Computed values

With DFT (PBEsol), we obtain for WMoV4Ti2Si4 (space group Cm) a D(E) averaged from about 0.4 eV below to about 0.4 eV above EF of 0.723 states/eV per atom.
With TASK, we obtain for IrTaGe (space group P4/nmm) a D(E) averaged from about 0.4 eV below to about 0.4 eV above EF of 0.247 states/eV per atom.
Calculations on In3S4 (space group Fd-3m) with DFT (r2SCAN) yield a D(E) averaged from about 0.4 eV below to about 0.4 eV above EF of 0.329 states/eV per atom.
Calculations on GeAs2S2Te2 (space group Pmm2) with TM yield a D(E) averaged from about 0.4 eV below to about 0.4 eV above EF of 0.284 states/eV per atom.
Calculations on CuGeO3 (space group P21/c) (+3% biaxial strain in the (001) plane, other dimensions held) with BEEF-vdW yield a D(E) averaged from about 0.4 eV below to about 0.4 eV above EF of 0.483 states/eV per atom.
With DFT (LDA), we obtain for L12 Pd3Pu (space group Pm-3m) (remark: not the ground state) a D(E) averaged from about 0.4 eV below to about 0.4 eV above EF of 2.162 states/eV per atom and a maximum local spin moment of 4.672 Bohr magnetons. Experimentally, it has an ordered moment of 0.8 μB (for Pu, neutron diffraction).
Calculations on SbI5 (space group P-1) (at 6 GPa) with r2SCAN+D3(BJ) yield a D(E) averaged from about 0.4 eV below to about 0.4 eV above EF of 0.600 states/eV per atom.
With OFR2, we obtain for SnSTe (space group Pm) (Pm order with 63% unlike pairs) (remark: doubtful: a label or description may not fit the structure that was computed) a D(E) averaged from about 0.4 eV below to about 0.4 eV above EF of 0.201 states/eV per atom.
With SG4, we obtain for Sc4La4Ge4CN (space group Cmmm) (+1.6% uniaxial strain along [100]) a D(E) averaged from about 0.4 eV below to about 0.4 eV above EF of 0.507 states/eV per atom.
Calculations on Pt2Sn2VTe10 (space group P-3m1) with TASK yield a D(E) averaged from about 0.4 eV below to about 0.4 eV above EF of 0.469 states/eV per atom, a spin polarisation near the Fermi level of 28.14 % and a maximum local spin moment of 2.355 Bohr magnetons.
Calculations on MoAsP (space group Pca2_1) (+2% biaxial strain in the (001) plane, other dimensions held) with DFT (r2SCAN) yield a D(E) averaged from about 0.4 eV below to about 0.4 eV above EF of 0.248 states/eV per atom, a ΔE vs. the undeformed cell of 15.05 meV per atom and an avg. in-plane stress (+ = tension) of 7.229 GPa.
Calculations on Ni3CoTi4 (space group P-1) (P-1 order with 50% unlike pairs) with DFT (PBEsol) yield a D(E) averaged from about 0.4 eV below to about 0.4 eV above EF of 0.833 states/eV per atom, a Hill shear modulus of 38.09 GPa, a Hill Young's modulus EH of 106.0 GPa, a highest phonon frequency at q = 0 for the cell used in the calculation of 314.4 cm-1, a total energy with respect to the Cm configuration with 50% unlike-atom pairs of -2.373 meV per atom and a Hill-averaged Poisson ratio of 0.391.
Calculations on Pd7Nb6 (space group R-3m) with vdW-DF2 yield a D(E) averaged from about 0.4 eV below to about 0.4 eV above EF of 1.106 states/eV per atom.
Calculations on HfZrPt12In2 (space group I4/mmm) (+4.5% biaxial strain in the (110) plane, other dimensions held) with DFT (r2SCAN) yield a D(E) averaged from about 0.4 eV below to about 0.4 eV above EF of 0.519 states/eV per atom, a ΔE vs. the undeformed cell of 86.39 meV per atom and an avg. in-plane stress (+ = tension) of 16.70 GPa.
With DFT (PBEsol), we obtain for Ni4Ru2WNbSi10 (space group C2) a D(E) averaged from about 0.4 eV below to about 0.4 eV above EF of 0.291 states/eV per atom.
Calculations on Mo4V9 (space group R-3m) with hybrid DFT (HSE06) yield a D(E) averaged from about 0.4 eV below to about 0.4 eV above EF of 0.581 states/eV per atom.